BF₄InS (space group F4̄3m, no. 216) / r2SCAN (remark: doubtful) / electronic DOS in a window of about ±0.2 eV centered on the Fermi energy: 0.071 states/eV per atom
rock-salt barium monosulfide, +1% [110] uniaxial strain / PW91 / average volume per atom: 33.7 Å³/atom [observed: unstrained BaS (Fm-3m): volume 32.58 Å³/atom (diffraction)]
Ga₂N₇Sc₅ (space group R3̄m, no. 166) / PBE / average volume per atom: 11.0 Å³/atom
Mo₃Ta (space group Pm3̄n, no. 223) / PBEsol (remark: without LO-TO splitting) / maximum zone-center phonon frequency (no LO-TO splitting): 257 cm-1
rhenium ditelluride (space group R3m, no. 160) / SCAN / DOS at the Fermi level: 0.596 states/eV per atom / average v_F: 3.374 10⁵ m/s
F₃Li₂Na (space group I4/mmm, no. 139) / PBE / C33: 105.6 GPa / C44: 27.60 GPa
BiLiO₇V₂ (space group C2, no. 5) / PBEsol / unit-cell parameter a: 7.114 Å / b: 8.733 Å / unit cell dimension c: 4.918 Å / ρ: 4.730 g/cm³ / avg. NN distance r_NN: 1.788 Å / cell angle beta (conventional cell): 98.98 °
hcp elemental rhodium / r2SCAN / electronic DOS in a window of about ±0.2 eV centered on the Fermi energy: 1.592 states/eV per atom / average v_F: 4.202 10⁵ m/s
CoTi (space group Pm3̄m, no. 221) / PBEsol (remark: not the ground state) / electronic DOS in a window of about ±0.2 eV centered on the Fermi energy: 1.066 states/eV per atom / average v_F: 3.224 10⁵ m/s / shear modulus (VRH average): 52.62 GPa / VRH-averaged elastic modulus E: 143.6 GPa / C11: 228.0 GPa / C12: 150.8 GPa [observed: shear modulus 54 GPa, Young's modulus 143 GPa, C11 203 GPa (rectangular parallelepiped resonance), C12 129 GPa (rectangular parallelepiped resonance)]
zinc-blende GeSi (space group F4̄3m, no. 216), under biaxial strain of -0.5% in the (001) plane / LDA (remark: without LO-TO splitting) / maximum zone-center phonon frequency (no LO-TO splitting): 415 cm-1 [observed: Si0.5Ge0.5 (diamond-type random alloy, Fd-3m): highest zone-centre phonon 490 cm⁻¹ (film, 300 K, Raman scattering)]
Pb₆S₅Se (space group C2/m, no. 12) / PBE (remark: doubtful) / average electron effective mass: 0.15 mₑ
AlGa₃N₂P₂ (space group Cm, no. 8), -2.4% [010] uniaxial strain / r2SCAN / unit-cell parameter a: 13.04 Å / b: 3.420 Å / unit cell dimension c: 6.117 Å / ρ: 4.486 g/cm³ / avg. NN distance r_NN: 2.053 Å / minimum distance from P to its nearest neighbors: 2.238 Å
Hf₅N₆Zr (space group C2/m, no. 12) / PBE / electronic DOS in a window of about ±0.4 eV centered on the Fermi energy: 0.294 states/eV per atom
Cs₂Mg₃N₂Se (space group P6/mmm, no. 191) / MACE-MPA-0 (machine-learned potential) / C44: 1.86 GPa
InN₆Sc₄Y (space group Amm2, no. 38), under biaxial strain of -1.2% in the (001) plane / PBEsol / strain energy per atom: 2.885 meV atom⁻¹ / average in-plane normal stress (+ tensile, − compressive): -2.597 GPa
BaCaO₆Zr₂ (space group P4/mmm, no. 123) / PBE0@PBE / computed smallest direct gap: 6.167 eV
InGaSeTe (space group P-6m2) / PBE+D3 / lowest ω_opt(Γ) (< 0 if imaginary): 31.30 cm-1
Co₂GaTm₆ (space group Immm, no. 71) / PBE / unit-cell parameter a: 9.111 Å / b: 9.379 Å / unit cell dimension c: 9.720 Å
zinc monoxide (space group F4̄3m, no. 216) / HSE06 / computed band gap: 2.39 eV [observed: band gap 3.27 eV (zinc blende)]
Al₂MgO₆Sn (space group R32, no. 155) / LDA / average electron effective mass: 0.33 mₑ
manganese monotelluride (space group P6₃/mmc, no. 194), (112̄0) plane strained biaxially by +1.5%, remaining dimensions unchanged / LDA (remark: doubtful) / electronic DOS in a window of about ±0.2 eV centered on the Fermi energy: 0.180 states/eV per atom
BaO₆PbSn₂ (space group I4mm, no. 107) / LDA / computed smallest direct gap: 0.941 eV
cotunnite-type strontium dihydride / optB88-vdW / average volume per atom: 14.7 Å³/atom [observed: volume 14.93 Å³/atom (293 K, diffraction)]
tin monocarbide (space group Imm2, no. 44) / rev-vdW-DF2 / average volume per atom: 17.9 Å³/atom
rutile tungsten(IV) oxide / PBEsol (remark: doubtful: it includes the strain energy of another functional's geometry) / formation energy from the elements: -1.96 eV atom⁻¹ [observed: WO2 (monoclinic, P21/c): formation enthalpy -589.5 kJ/mol (298 K)]
GeSb₂Se₂Te₂, 2D form, strained +0.75% along both in-plane axes / PBEsol / computed band gap: 0.41 eV
Ca₂O₆PbZr (space group P4/mmm, no. 123) / PBEsol (remark: doubtful) / m_h* (harmonic average over directions): 1.232 mₑ
P₂RuW (space group Pmn2₁, no. 31), under +4.5% shear between [100] and [001] / PBE / electronic DOS in a window of about ±0.2 eV centered on the Fermi energy: 0.614 states/eV per atom
lutetium stannate (space group C2/m, no. 12) / PBE / formation energy from the elements: -2.31 eV atom⁻¹
Al₃InPd₂ (space group Fmm2, no. 42) / vdW-DF / formation energy from the elements: -0.43 eV atom⁻¹
AlIn₂N₄Sc (space group P2/m, no. 10) / PBE / unit-cell parameter a: 5.525 Å / b: 3.202 Å / unit cell dimension c: 5.532 Å / ρ: 6.434 g/cm³ / avg. NN distance r_NN: 2.205 Å / cell angle beta (conventional cell): 109.4 °
Ga₃InN₄ (space group I4/mmm, no. 139) / PET-OMAD-S (machine-learned potential) / formation energy from the elements: -0.03 eV atom⁻¹